Computed values

Formula & Symmetry & Case & Theory & Remark & Result & lab value \\
\hline
(110)-oriented Ag2AlSc surface & Fm-3m, cubic & 6.9 Å film & DFT (PBEsol) & - & density of states within about 0.2 eV of the Fermi level 0.583 states/eV per atom & - \\
InLi & Pm-3m, cubic & neutral Li antisite on the In site, 32-atom cell & r2SCAN meta-GGA & - & mean outward shift of the defect site's first shell of neighbours 0.004 Å; largest shift of a host atom 0.042 Å & - \\
GaInSe2 & P63mc, hexagonal & ultrathin sheet, 2 layers & PBE+D3(BJ) & doubtful & electron affinity 4.33 eV & - \\
Te4TiZr & P2/m, monoclinic & ultrathin sheet, 3 layers & LDA (VWN) & doubtful: the k-mesh, or the interpolation on it, may be too coarse & density of states within about 0.2 eV of the Fermi level 0.370 states/eV per atom & - \\
Si5Sn3 & Cm, monoclinic & - & DFT (PBE) & - & calculated band gap 0.00 eV & - \\
Cd4SeTe3 & R3m & (11-20) surface, 9.2 Å film & DFT (PBE) & - & ionization energy 5.40 eV & - \\
GeSi5 & P-1, triclinic & P-on-Ge substitution, 1 in 4 & DFT (PBEsol) & - & lattice constant a 3.866 Å; lattice constant b 6.678 Å; lattice constant c 10.15 Å; mean distance from the doped site to its 4 nearest neighbours 2.366 Å; change in volume per atom -1.446 % & - \\
MgO5Zn4 & R3m, rhombohedral & Mn-on-Zn substitution (site 4 of 4), 1 in 12 & HSE03 & doubtful: the step to a band edge, which was taken from another method's bands, may not hold here & calculated widest gap near the Fermi level 1.183 eV; calculated gap between filled and empty levels 1.183 eV & Mg0.2Zn0.8O (wurtzite, P63mc): band gap = 3.58 eV (film, 300 K, UV-Vis transmittance and reflectance) \\
Co2Ge2Y & I4/mmm, tetragonal & neutral vacant Co site, 25-atom cell & DFT (PBEsol) & doubtful: the average over energy may be far from the value at the Fermi level itself, and can even change the other way & density of states within about 0.4 eV of the Fermi level 0.652 states/eV per atom & - \\
PbAs2Se2Te2 & R-3m & sheet, 2 layers & rVV10 & - & hole mass (harmonic mean over directions) 0.390 m_e & - \\
indium & P63/mmc, hexagonal & - & PET-OMat-S (machine-learned potential) & - & volume 27.6 Å³ per atom & In (I4/mmm): volume = 26.14 Å³/atom (diffraction) \\
Co2MnTi & Fm-3m, cubic & - & revPBE & - & mean Fermi velocity 3.137 10⁵ m/s; largest spin moment on one atom 3.031 μB & - \\
C16 NiZr2 & I4/mcm, tetragonal & neutral vacant Ni site, 24-atom cell, Ni-rich & r2SCAN meta-GGA & doubtful: it includes the strain energy of another functional's geometry & formation energy 1.97 eV & - \\
cobalt & - & film with its surfaces parallel to the (111) planes, about 10 Å thick & DFT-LDA & - & density of states at the Fermi level 1.417 states/eV per atom; spin polarisation near the Fermi level -78.85 %; largest spin moment on one atom 1.684 μB & - \\
AlAsGaSb & R3m, rhombohedral & - & PET-OMat-S (machine-learned potential) & - & shear modulus (Hill average) 32.47 GPa; Young's modulus (Hill average) 81.39 GPa; elastic constant C11 105.6 GPa; elastic constant C12 33.52 GPa; elastic constant C13 26.66 GPa; elastic constant C33 110.0 GPa & - \\
GaInSb2 & P3m1, trigonal & - & PET-MAD-S 1.6+D3(BJ) (machine-learned potential) & without LO-TO splitting & highest zone-center phonon 209 cm⁻¹ & - \\
(100)-oriented hafnium silicon selenide surface & P4/nmm, tetragonal & 7.1 Å film & DFT (PBE) & - & calculated smallest direct gap 0.298 eV & - \\
aluminum nitride & Fm-3m, cubic & Si-on-Al substitution, 1 in 27 & DFT-LDA & - & net spin moment of the cell 0.933 μB; largest spin moment on one atom 0.423 μB & - \\
LaY & P-6m2 & (11-20) surface, 10.9 Å film & DFT (PBEsol) & - & calculated band gap 0.00 eV & bulk LaY (phase not stated): band gap = 0 eV (a metal, no gap) \\
gallium nitride & - & film with its surfaces parallel to the (10-10) planes, about 8 Å thick, with In for the outermost Ga & SCAN & - & ionization energy 4.97 eV & - \\
(100)-oriented silver metagermanate surface & Pmmn, orthorhombic & 4.6 Å film & DFT (PBEsol) & - & mean distance to the nearest neighbour 1.884 Å; distance between the film's outermost nuclei 3.259 Å; shortest distance between two atoms 1.717 Å & - \\
phenacite-type germanium nitride & - & neutral interstitial N, 28-atom cell & DFT (PBE) & - & net spin moment of the cell 1 μB; largest spin moment on one atom 0.466 μB & - \\
(100)-oriented SeTe4Zn5 surface & Imm2, orthorhombic & 8.5 Å film & DFT (PBEsol) & - & electron affinity 3.43 eV & - \\
coesite (silica) & - & neutral vacant O site (site 3 of 5), 24-atom cell & r2SCAN meta-GGA & - & calculated widest gap near the Fermi level 5.494 eV; calculated gap between filled and empty levels 5.494 eV & undoped SiO2 (phase not stated): band gap = 9.0 eV (300 K) \\